| crystal | space group | case | functional | remark | result | experiment |
|---|---|---|---|---|---|---|
| monoclinic MgScIn5HfO12 | C2, #5 | - | LDA | doubtful: it includes the strain energy of another functional's geometry | ΔHf -2.3 eV atom⁻¹ | - |
| monoclinic Cu2WS2Se2 | P2, #3 | - | LDA | - | computed Eg^dir 1.452 eV | - |
| monoclinic WTeSe | C2/m, #12 | two-dimensional crystal, 1 layer thick | PBE+D3(BJ) | - | electron affinity (EA) 3.4 eV | - |
| B4PN3 | P-43m | - | PBE | - | hole effective mass (harmonic mean over directions) 0.423 m₀; isotropic shear modulus μ (Hill approximation) 261.2 GPa; E_Hill 596.6 GPa; highest zone-center phonon frequency of the computed cell 1153 cm-1; E_mix (ref. BN and BP, both F-43m) 480.5 meV atom⁻¹ | - |
| delta-GaSe | P6_3mc, #186 | two-dimensional crystal, 4L | PBE0@PBE | - | E_vac − E_VBM 5.9 eV | GaSe (P-6m2): ionisation energy = 5.4 eV (ultraviolet photoemission in ultrahigh vacuum) |
| cubic Mg3CdF8 | Pm-3m, #221 | - | PBEsol | - | mean atomic volume 11 Å^3/atom | - |
| Ni3Al5 | P4/mmm | - | optB88-vdW | - | DOS within ~0.4 eV of EF 0.321 states/eV per atom | - |
| orthorhombic Ba8Bi2AsP | Amm2, #38 | - | PBEsol | doubtful: it includes the strain energy of another functional's geometry | E_mix (ref. Ba4BiAs and Ba4BiP, both Cmcm) 0.017 meV atom⁻¹ | - |
| HfTa2C3 | I4/mmm | neutral Hf-on-Ta antisite, 30-atom cell, from the pure elements | PBEsol | - | ΔEf -0.9 eV | - |
| orthorhombic TlVO3 | Pbcm, #57 | (010) facet, slab thickness = 11.0 Å | AM05 | - | E_vac − E_VBM 6.6 eV | - |
| monoclinic SrAg4PbO4 | C2, #5 | Cl_{O} defect (3-fold site), sublattice concentration 1/12 | PBE | - | average bond length at the dopant site (2 nearest neighbors) 2.593 Å; change in average atomic volume 5.762 % | - |
| cubic Pt | Fm-3m, #225 | - | EAM (force field) | - | isotropic shear modulus μ (Hill approximation) 42.99 GPa; E_Hill 121.6 GPa; single-crystal elastic constant C11 264.8 GPa; single-crystal elastic constant C12 222.6 GPa; single-crystal elastic constant C44 68.95 GPa; Poisson's ratio (Hill) 0.414 | shear modulus = 64 GPa (fcc), Young's modulus = 168 GPa (293 K), C11 = 346.7 GPa (single crystal, 300 K), C12 = 250.7 GPa (cubic, single crystal), C44 = 76.5 GPa (fcc), Poisson's ratio = 0.39 (fcc, 293 K) |
| tetragonal MnNiZn2 | P4/mmm, #123 | - | PBEsol | - | DOS within ~0.2 eV of EF 0.607 states/eV per atom; Fermi velocity averaged over the Fermi surface 4.095 10⁵ m/s; near-EF spin polarization -36.36 %; maximum local spin moment 2.612 μB | - |
| hexagonal PbGe2C | P-6m2, #187 | (11-20) facet, slab thickness = 3.9 Å | LDA | - | work function Φ 4.5 eV | - |
| Zn3SeTe2 | P3m1 | (11-20) surface, 6.4 Å film | RPBE+D3 | doubtful: it includes the strain energy of another functional's geometry | surface energy σ 0.4 J/m2 | - |
| ZrSnS4 | Imma | - | r2SCAN | - | hole effective mass (harmonic mean over directions) 0.731 m₀ | - |
| CuGaSeTe | Cc | - | PBE | - | lowest Γ-point phonon frequency excluding acoustic modes (imaginary reported as negative) 58.94 cm-1 | - |
| orthorhombic Ta2NbGe6 | C222, #21 | (001) facet, slab thickness = 20.5 Å | PBE | - | surface energy σ 1.7 J/m2 | - |
| rocksalt CaSe | - | (110) facet, slab thickness = 12.5 Å | LDA | - | surface energy σ 1.0 J/m2 | - |
| HfTiSi2 | - | film, in (010) orientation,, thickness t ≈ 10 Å (ordered-cell indices), Zr substitution at the outermost Hf sites | RPBE | - | DOS within ~0.2 eV of EF 0.608 states/eV per atom; near-EF spin polarization -7.29 %; maximum local spin moment 0.459 μB | - |
| hexagonal ScZn2Te3H | P-6m2, #187 | (11-20) facet, slab thickness = 3.9 Å | PBEsol | - | E_vac − E_VBM 5.6 eV | - |
| PdSn | Pnma | (001) surface, 12.6 Å film | PBEsol | - | mean nearest-neighbour (NN) spacing 2.657 Å; slab thickness d between the centres of the outermost atoms 11.23 Å; shortest interatomic distance 2.639 Å | - |
| wurtzite InAs | P6_3mc, #186 | - | HSE06 | - | computed width of the largest electronic gap close to EF 0.616 eV; computed E_gap (HOMO-LUMO) 0.616 eV | InAs (wurtzite, P63mc): band gap = 0.44 eV (nanostructure, 300 K, polarized photocurrent spectroscopy) |
| alpha-FeF3 | - | O_{F} defect, sublattice concentration 1/24 | HSE06 | not the ground state | computed width of the largest electronic gap close to EF 2.193 eV; computed E_gap (HOMO-LUMO) 2.193 eV; total magnetization of the cell 39 μB; maximum local spin moment 4.405 μB | - |
| trigonal Ba3TaTi2O9 | P-3m1, #164 | - | PBEsol | - | DOS within ~0.4 eV of EF 0.203 states/eV per atom | - |
| monoclinic Ge2Si3 | Cm, #8 | P_{Si} defect (site 4 of 6), sublattice concentration 1/18 | LDA | doubtful: it includes the strain energy of another functional's geometry | substitutional energy 0.3 eV | - |
| rocksalt PbS | - | (001) facet, slab thickness = 14.6 Å | LDA | - | surface energy σ 0.3 J/m2 | - |
| orthorhombic CoNiCu | Imm2, #44 | - | MACE-MPA-0 (machine-learned potential) | - | ΔHf 0.1 eV atom⁻¹ | - |
| Ba2GeSi | - | film, in (010) orientation,, thickness: approx. 8 Å, indexing: ordered cell | r2SCAN | - | work function Φ 3.2 eV | - |
| trigonal TiCoNiSi6 | P3m1, #156 | - | PBEsol | - | DOS within ~0.4 eV of EF 0.283 states/eV per atom | - |
| orthorhombic CaCl2 | Pnnm, #58 | (010) facet, slab thickness = 9.6 Å | PBE | doubtful: it includes the strain energy of another functional's geometry | surface energy σ 0.2 J/m2 | - |
| Mo3GeSi5 | Fmm2 | neutral Si vacancy (next to 3 Ge, 5 Mo and 2 Si), 27-atom cell, from the pure elements | AM05 | doubtful: it includes the strain energy of another functional's geometry | ΔEf 3.2 eV | - |